DFT results

- Co6 Ge6 Ta1 (P6/mmm), +2% uniaxial strain along [1-100], other dimensions held: GGA-PBE D(E) averaged from about 0.4 eV below to about 0.4 eV above E<sub>F</sub> 0.796 states/eV per atom, strain energy 4.623 meV atom⁻¹, uniaxial normal stress (compression negative) 5.657 GPa
- Pd2GeSi (Pmc21), +3% biaxial strain in the (001) plane: PET-OMAD-S (machine-learned potential) volume per atom 15.6 Å³ per atom
- Al3PAsSb (Cm): GGA-PBE electron band mass 0.14 m_e
- B2 Co1 Fe1 (Pmn2<sub>1</sub>): AM05 theoretical electronic band gap 0.00 eV
- ordered Hf<sub>0.5</sub>Zr<sub>0.5</sub>O<sub>2</sub> (P-4m2), -1.6% uniaxial strain along [110]: GW (G₀W₀@PBE) theoretical direct gap E<sub>g</sub>,dir 5.925 eV
- Al2 Ga1 N3 (P3m1), +1% uniaxial strain along [0001]: GGA-PBE (remark: doubtful) directional harmonic mean hole mass ⟨1/m<sub>h</sub>*⟩⁻¹ 0.552 m_e
- ordered GeS<sub>0.5</sub>Se<sub>0.5</sub>, nanosheet: GGA-PBE ionization energy 4.69 eV
- Zn4GeSiO8 (I-4): GGA-PBE elastic stiffness coefficient c<sub>33</sub> 160.5 GPa, elastic stiffness coefficient c<sub>44</sub> 60.71 GPa, ν<sub>H</sub> 0.346, v<sub>L</sub> (polycrystal) 6.120 km/s, polycrystalline transverse sound velocity 2.969 km/s, Debye temperature (elastic) 431.9 K
- Mg2 O3 Zn1 (C2/m): GGA-PBE directional harmonic mean hole mass ⟨1/m<sub>h</sub>*⟩⁻¹ 1.944 m_e
- CsSnCl<sub>2</sub>Br perovskite (P4/mmm), +3% biaxial strain in the (001) plane, other dimensions held: HSE06@PBE theoretical direct gap E<sub>g</sub>,dir 1.516 eV [experimental value: unstrained CsSnCl2Br (alloy, Pm-3m): band gap 2.42 eV (diffuse reflectance)]
- O1 Se1 Tl1 Y1 (Pmm2), +0.8% biaxial strain in the (010) plane: GGA-PBE electron band mass 0.46 m_e
- Al2 Fe1 La3 O9 (P4/mmm): DFT-LDA magnetic moment per atom 0.16 Bohr magnetons per atom
- tellurium (Pm-3m), -2% uniaxial strain along [110]: WC+SOC D(E) averaged from about 0.2 eV below to about 0.2 eV above E<sub>F</sub> 0.579 states/eV per atom, average band velocity magnitude at E<sub>F</sub> 14.18 10⁵ m/s
- Mo1 Nb1 S1 Se3 (P3m1), -1.5% biaxial strain in the (0001) plane: PBE+D3(BJ) Fermi-level density of states 0.500 states/eV per atom, strain energy 5.962 meV atom⁻¹, average in-plane normal stress (+ tensile, − compressive) -3.284 GPa
- AlB3N3As (Pmm2): PBE+D3(BJ) a-axis length 2.593 angstrom, length of lattice vector b 6.831 angstrom, unit-cell parameter c 7.916 angstrom, crystallographic density D<sub>x</sub> 2.088 g/cm3, ⟨d<sub>NN</sub>⟩ 1.512 angstrom
- Mg (Fm-3m): GGA-PBE compression modulus 36 GPa [experimental value: Mg (P63/mmc): bulk modulus 35.7 GPa]